DFT results

rutile germanium oxide, rutile-type starting structure / PBE+D3(BJ) / volume: 9.6 Å³/atom; vs measured: volume 9.26 Å³/atom (diffraction)
GeZrO₃ (space group Pm3̄m, #221) / DFT (PBE) / shear modulus (Hill average): 67.85 GPa / Young's modulus (Hill average): 178.2 GPa / elastic constant C11: 310.4 GPa / elastic constant C12: 82.90 GPa / elastic constant C44: 47.36 GPa